According to HSE, substitutional cadmium on the silver site in tetragonal Ca4MgAg (P4/mmm, No. 123) (sublattice concentration 1/4) has a substitution energy of -0.1 eV. According to r²SCAN, hexagonal Ca2Zn3Al (P63/mmc, No. 194) has a bulk modulus of 57 GPa. According to r²SCAN, a neutral oxygen self-interstitial in rhombohedral Zn2In3AlO8 (R-3m, No. 166) (28-atom host supercell) has a calculated widest gap near the Fermi level of 1.893 eV and a calculated gap between filled and empty levels of 1.893 eV. At the mBEEF level, tetragonal ZrNbSb (001) (I4/mmm, No. 139) (thickness t = 22.3 Å) (remark: doubtful: it includes the strain energy of another functional's geometry) shows a surface energy of 1.0 J/m². According to rev-vdW-DF2, substitutional gold on the copper site in trigonal Ni3CuAl6 (P3m1, No. 156) (sublattice concentration 1/4) (remark: doubtful: it includes the strain energy of another functional's geometry) has a substitution energy of -0.2 eV. According to MS0, cubic K2SCl6 (Fm-3m, No. 225) has a mean electron effective mass of 0.54 electron masses. According to optB88-vdW, substitutional platinum on the germanium site in cubic Hf4Co7Ge6 (Im-3m, No. 229) (sublattice concentration 1/12) (remark: doubtful: it includes the strain energy of another functional's geometry) has a substitution energy of 0.1 eV. At the HSE level, substitutional iridium on the niobium site in wolframite-type scandium orthoniobate (P2/c, No. 13) (sublattice concentration 1/4) shows a calculated widest gap near the Fermi level of 1.733 eV, a calculated gap between filled and empty levels of 1.429 eV and a net spin moment of the cell of 2 μB. In the lab, undoped ScNbO4 (monoclinic wolframite-type, P2/c) shows a band gap of 4.8 eV (powder, UV-vis diffuse reflectance). According to HSE, K2NiF4-type Ba2ZrO4 (100) (thickness t = 8.3 Å) has an electron affinity of 0.8 eV. According to TM, orthorhombic CsRbNp2Cu2S6 (Amm2, No. 38) has a net magnetic moment of 0.5 μB per atom. According to N12, substitutional cadmium on the silver site (site 2 of 2) in tetragonal Ag3SnSe4 (I-42m, No. 121) (sublattice concentration 1/12) has a substitution energy of -1.3 eV. At the r²SCAN level, CaCo2Si2 (I4/mmm) shows a calculated band gap of 0.0 eV. According to GGA-PBEsol, a neutral missing gallium atom (next to 2 N) in orthorhombic Ga4NAs3 (Amm2, No. 38) (32-atom host supercell) has a density of states within about 0.4 eV of the Fermi level of 0.275 states/eV per atom. According to BEEF-vdW, tetragonal BaCaPt (001) (P4/nmm, No. 129) (thickness t = 16.1 Å) (remark: doubtful: it includes the strain energy of another functional's geometry) has a surface energy of 0.3 J/m². At the r²SCAN level, the (100) surface of Ta6Ru5Rh (C2/m) (18.7 Å film) shows a work function of 4.6 eV. At the rVV10 level, MnCoTe2 (P-4m2) (remark: doubtful) shows a lowest optical phonon at the zone centre (negative if imaginary) of 57.70 cm⁻¹.